At the LDA level, zincblende gallium arsenide [F4̄3m, No. 216] shows a bulk elastic modulus of 73 GPa. Experiment gives it a bulk modulus of 75.5 GPa (300 K, adiabatic).
According to PBEsol, TiMo₃Co₈ [P4̄m2, No. 115] has a net spin moment of 0.3 Bohr magnetons per atom.
According to r2SCAN+D3(BJ), ferroelectric orthorhombic hafnium oxide has a volume per atom of 11 Å^3/atom. Measurements on HfO2 (P21/c) find a volume of 11.53 Å³/atom (diffraction).
According to EAM (force field), FePtPdNi [R3m] (+2% biaxial strain in the (10-10) plane) has a volume per atom of 13 Å^3/atom.
At the PBEsol level, Mn2NiS2Se [P3m1] (+1% biaxial strain in the (11-20) plane) (remark: doubtful) shows a D(E) averaged from about 0.2 eV below to about 0.2 eV above EF of 0.517 states/eV per atom, a spin polarization ratio near the Fermi energy of 28.59 %, a maximum local spin moment of 3.768 μ_B, a ΔE vs. the undeformed cell of 1.238 meV/atom and an average in-plane stress (tensile positive) of 1.527 GPa.
At the PBE+U level, CuZnTi2O6 [R3] (remark: doubtful) shows a D(E) averaged from about 0.2 eV below to about 0.2 eV above EF of 0.393 states/eV per atom and a maximum local spin moment of 0.580 μ_B.
At the PBE level, IrNi2Cu2Al5 [Cm] (-1% biaxial strain in the (001) plane) shows a volume per atom of 14 Å^3/atom.
According to r2SCAN, InAlO₃ [Cm, No. 8] has an electron effective mass of 0.29 m_0.
According to PBE, Rb2MoO4 [Fd-3m] has a volume per atom of 20 Å^3/atom. Experiment gives Rb2MoO4 (C2/m) a volume of 20.24 Å³/atom (diffraction).
At the SevenNet-l3i5 (machine-learned potential) level, HgMgSe₂ [P3m1, No. 156] (P3m1 ordering, 25% unlike pairs) shows a formation energy from the elements of -0.7 eV per atom.
At the PBE0 level, Ti₃ZrO₈ [P4̄m2, No. 115] (using the Hf₃ZrO₈ cell parameters) shows a calculated energy gap of 4.1 eV.
According to LDA, WSi₃C₄ [P3m1, No. 156] (under biaxial strain of +2.25% in the (0001) plane) has a calculated energy gap of 0.0 eV.